PET-OMat-S (machine-learned potential) predicts that TiCo3 [R-3m, #166] has an average volume per atom of 11.5 Å^3/atom. In experiments on TiCo3 (Pm-3m), the volume is 11.80 Å³/atom (diffraction).

HSE06 gives the (11-20) face of dihafnium sulfide [P-3m1, #164] (5.1-Å-thick slab) a DOS within ~0.2 eV of EF of 0.697 states/eV per atom.

PBEsol gives NaCl-type uranium(III) nitride a DOS within ~0.4 eV of EF of 1.786 states/eV per atom, a spin polarization near the Fermi level of 50.30 %, a G_Hill of 70.13 GPa, a Hill Young's modulus EH of 191.6 GPa, an elastic stiffness constant C11 of 441.9 GPa and an elastic stiffness constant C12 of 136.2 GPa. Measurements on it find a shear modulus of 97 GPa and a Young's modulus of 261.84 GPa (293 K).

HSE06 predicts that SrAlGaS4 [I222] has a polycrystalline transverse sound velocity of 2.710 km s⁻¹ and an elastic Debye temperature θD of 311.3 K.

r2SCAN predicts that Ta3NbNi8Cu4 [Fmm2, #42] has a mean separation ⟨d⟩ between tantalum and its 12 closest neighbors of 2.604 Å.

MACE-MPA-0 (machine-learned potential) gives the (11-20) face of CdHg2ZnS4 [P3m1, #156] (10.1-Å-thick slab) a surface energy of 0.18 J m⁻².

SevenNet-0 (machine-learned potential) predicts that MnFe2Pt2Ni [P4/mmm, #123] (remark: not the ground state; without LO-TO splitting) has a highest Γ-point phonon frequency of 324 cm-1.

r2SCAN gives Zr-site Sn (8-fold site) in Zr5Ge3 [P6_3/mcm, #193] (1/20 substitution) a unit-cell parameter a of 8.098 Å, a c-axis length of 5.627 Å, a doped-site bond distance d_avg, averaged over the 8 nearest neighbours of 2.922 Å and a relative change in volume per atom of 0.574 %.

PBEsol gives a sheet of MoSeTe an EA of 3.68 eV.

PBEsol gives Ni-site Co (next to 4 Fe, 4 Mn and 4 Ni) in MnFe5Ni4 [P4/mmm, #123] (12.5% Co-doped) a DOS within ~0.4 eV of EF of 1.070 states/eV per atom, a spin polarization near the Fermi level of 3.36 %, a total spin magnetic moment of the cell of 29.61 μB and a highest spin moment of any atom of 2.428 μB.

LDA gives ZrCoNiZn [F-43m, #216] (remark: doubtful: it includes the strain energy of another functional's geometry) a formation energy of -0.33 eV/atom.

HSE06 predicts that Sn substituting for Al in rhombohedral LaAlO3 [R-3c] (1 in 8) (remark: doubtful: the k-mesh, or the interpolation on it, may be too coarse) has a theoretical largest energy gap near the Fermi level of 5.279 eV. In experiments on undoped LaAlO3 (perovskite, R-3c), the band gap is 5.6 eV.